As measured, C6H8Cl2N2O2Zn (Pc) has a volume of 12.05 Å³/atom (296 K, diffraction). r2SCAN+rVV10 gives C6H8Cl2N2O2Zn (space group Pc) a V/N of 11 Å³ per atom.

r2SCAN meta-GGA gives BaAuInSn2 (space group I4mm, #107) a V/N of 28 Å³ per atom.

r2SCAN meta-GGA gives HfNbSb (space group Pmmn, #59) a V/N of 21 Å³ per atom.

r2SCAN meta-GGA predicts that SrAu10Ge2 (space group Fmmm, #69) has a V/N of 19 Å³ per atom.

r2SCAN+U gives LiTlCe2Br8 (space group P2/m) a V/N of 36 Å³ per atom.

r2SCAN meta-GGA predicts that Hf2Ta3Ge4 (space group P21/c, #14) has a V/N of 17 Å³ per atom.

r2SCAN+rVV10 predicts that Rb6I2Cl3 (space group C2/m, #12) has a V/N of 44 Å³ per atom.

r2SCAN+rVV10 gives GdTeAt (space group Pmmn) a V/N of 40 Å³ per atom.

r2SCAN+rVV10 gives Al3H7S (space group P3m1, #156) a V/N of 13 Å³ per atom.

r2SCAN meta-GGA predicts that CrNi6Rh (space group Fmmm, #69) has a V/N of 11 Å³ per atom.

r2SCAN meta-GGA predicts that ScPdPtCu (space group F-43m) has a V/N of 15 Å³ per atom.

r2SCAN meta-GGA predicts that LaNiSb2 (space group I4/mmm) has a V/N of 25 Å³ per atom.

r2SCAN meta-GGA predicts that BaSr6 (space group P-1, #2) has a V/N of 58 Å³ per atom.

As measured, K2Ti(O2)F4·H2O (P21/c) has a volume of 13.24 Å³/atom (diffraction). r2SCAN meta-GGA gives K2Ti(O2)F4·H2O (space group P21/c, #14) a V/N of 13 Å³ per atom.

r2SCAN meta-GGA gives Sc3NS2 (space group Immm, #71) a V/N of 16 Å³ per atom.

r2SCAN+rVV10 gives RbInP2Se6 (space group P-1, #2) a V/N of 28 Å³ per atom.